When PbGe5 [P63mc] is calculated with PBEsol, the near-Fermi-level density of states (DOS, window half-width ≈ 0.4 eV) is 0.211 states/eV per atom, the Hill-averaged shear modulus GH is 28.52 GPa, the aggregate Young's modulus Y (VRH) is 73.09 GPa, the elastic tensor component C11 is 92.91 GPa, the elastic tensor component C12 is 35.58 GPa and the elastic tensor component C13 is 33.96 GPa. We ran PBEsol on Cu₂CoHfSe₄ [No. 121] and found that its magnetic moment per atom is 0.00 μ_B/atom. We ran TPSS on NbCoMo₄ [No. 35] (on the lattice of NbWMo4) and found that its magnetic moment per atom is 0.23 μ_B/atom. When Rh₅Ni [No. 123] is calculated with MACE-MPA-0 (machine-learned potential) (remark: without LO-TO splitting), the top zone-centre optical mode is 222 1/cm. We ran PET-OMat-S (machine-learned potential) on K₂BaSrI₆ [No. 12] and found that its volume per atom is 48.2 Å3/atom. We ran r2SCAN+rVV10 on K₂CoF₂Br₂ [No. 12] (+2% biaxial strain in the (001) plane, other dimensions held) (remark: doubtful: the cell isn't fully relaxed) and found that its largest atomic spin magnetic moment is 2.560 μB, its strain energy Es is 3.994 meV atom⁻¹ and its direction-averaged in-plane stress σip (positive for tension) is 1.198 GPa. When zinc blende ZnSe [No. 216] (+1.5% uniaxial strain along [001]) is calculated with SOGGA, the lowest zone-center optical phonon frequency (negative if imaginary) is 211.3 1/cm. We ran BLYP on B4 MgSe (-3% biaxial strain in the (10-10) plane) and found that its strain energy Es is 11.01 meV atom⁻¹ and its direction-averaged in-plane stress σip (positive for tension) is -2.110 GPa. When HgCrF₆ [No. 148] is calculated with vdW-DF-cx, the computed electronic band gap is 0.00 eV. When 3R-MoSSe (-1.5% biaxial strain in the (0001) plane) is calculated with r2SCAN+D3(BJ), the strain energy Es is 7.348 meV atom⁻¹ and the direction-averaged in-plane stress σip (positive for tension) is -4.040 GPa. We ran PBEsol on NaLi₂BrI₂ [No. 139] and found that its mean electronic dielectric constant ε∞ is 3.821, its static refractive index n(0) averaged over directions is 1.955 and its signed birefringence (nε − nω) is -0.022. We ran DSH on CuPt-ordered InAlP₂ [No. 160] (-3% biaxial strain in the (0001) plane) and found that its computed electronic band gap is 1.75 eV. When In0.5Al0.5P (zincblende random alloy, F-43m) is measured, the smallest direct gap is 2.6 eV (film, low-temperature optical absorption). We ran HSE06 on SrNiZnGe2 [I4mm] and found that its computed electronic band gap is 0.00 eV. We ran r²SCAN on AlInN₂ [No. 115] (+3% uniaxial strain along [100], other dimensions held) and found that its strain energy Es is 10.97 meV atom⁻¹ and its axial stress under uniaxial loading (tensile positive) is 8.929 GPa. When KGaGe [No. 194] is calculated with r²SCAN, the volume per atom is 27.9 Å3/atom. We ran MACE-MPA-0 (machine-learned potential) on Hf3Ru2Cu [P4/mmm] and found that its formation energy from the elements is -0.56 eV atom⁻¹. When Ti₄C₃N [No. 221] is calculated with HISS, the lowest zone-center optical phonon frequency (negative if imaginary) is 311.3 1/cm. When Si₂GeSn [No. 42] (+1.5% uniaxial strain along [001]) is calculated with optB88-vdW, the strain energy Es is 1.472 meV atom⁻¹ and the axial stress under uniaxial loading (tensile positive) is 1.220 GPa. We ran HSE06 on ScGaAl₂N₄ [No. 65] (+0.75% uniaxial strain along [100]) and found that its cell length a is 5.983 angstrom, its lattice parameter b is 8.361 angstrom, its c lattice constant is 2.996 angstrom, its density ρ is 4.979 g/cm3, its ⟨dNN⟩ is 2.078 angstrom and its shortest Al nearest-neighbour distance is 2.091 angstrom. We ran BEEF-vdW on Zr₃STe₅ [No. 156] and found that its volume per atom is 31.2 Å3/atom. When IrAl [No. 123] is calculated with PBEsol, the formation energy from the elements is -0.94 eV atom⁻¹. When IrAl (Pm-3m) is measured, the formation enthalpy is -185 kJ/mol (give or take 0.018, by direct synthesis calorimetry). When Zn5S4Se [R3m] is calculated with r²SCAN, the lowest zone-center optical phonon frequency (negative if imaginary) is 44.48 1/cm. When Sb₂Se₂Te [No. 166] (+4.5% shear strain between [11-20] and [0001]) is calculated with r2SCAN+D3(BJ) (remark: without LO-TO splitting), the top zone-centre optical mode is 197 1/cm. When CuAsS [P-3m1] (-2.4% biaxial strain in the (10-10) plane) is calculated with WC, the near-Fermi-level density of states (DOS, window half-width ≈ 0.2 eV) is 0.258 states/eV per atom.